anatase titania by optB88-vdW → V/N 11.6 Å³ per atom [expt.: volume = 12.01 Å³/atom (diffraction)]
ZrSiCSn (P3m1) by optB88-vdW (remark: doubtful: it includes the strain energy of another functional's geometry) → ΔE$_f$ 0.45 eV/atom
NbPt$_6$Ga (P4/mmm, No. 123) by DFT (PBEsol) → D$_{calc}$ 18.32 g cm⁻³, avg. NN distance r$_{NN}$ 2.761 Å, lattice parameter a 3.929 Å, unit-cell parameter c 7.829 Å, average of the 12 shortest interatomic distances from the Pt site 2.775 Å
Ag$_2$CdSnTe$_4$ (I$\bar{4}$2m, No. 121) by HSE06 hybrid DFT → calculated smallest valence-to-conduction band gap at the same k-point 0.570 eV
CoNi$_2$ (I4/mmm, No. 139) by mBEEF → V/N 10.5 Å³ per atom
LaTiIr2Ga (I-4m2) by optB86b-vdW → ΔE$_f$ -0.80 eV/atom
CoSi$_2$ (cobalt disilicide) (P4/mmm, No. 123) by rVV10 → electronic DOS in a window of about ±0.2 eV centered on the Fermi energy 0.579 states/eV per atom, average Fermi velocity 2.943 10⁵ m/s, spin polarization near E$_F$ -41.21 %, highest spin magnetic moment among all atomic sites 0.227 μ_B
NaLiAu$_2$Pb$_2$Te$_4$ (P2, No. 3), -3% strain applied along the [100] axis by r2SCAN meta-GGA (remark: without LO-TO splitting) → top zone-centre optical mode 221 1/cm
6H-carborundum (P6$_3$mc, No. 186), pressure: 2.5 GPa by DFT (PBEsol) → calculated bandgap 1.90 eV [expt.: SiC (6H, P63mc) at ambient pressure: band gap = 3.0 eV (UV-Vis-NIR transmission)]
SiPtO$_4$ (Cmmm, No. 65) by optB88-vdW → V/N 9.7 Å³ per atom
full-Heusler CrCo$_2$Al, ε$_{biax}$ = -1% in the (001) plane by r2SCAN meta-GGA (remark: without LO-TO splitting) → top zone-centre optical mode 370 1/cm
WSnS$_2$Se$_2$ (P$\bar{6}$m2, No. 187) by rVV10 → electronic DOS in a window of about ±0.2 eV centered on the Fermi energy 0.338 states/eV per atom, VRH shear modulus G 11.98 GPa, VRH Young's modulus 32.88 GPa, C$_{11}$ 105.1 GPa, C$_{12}$ 48.86 GPa, C$_{13}$ 17.23 GPa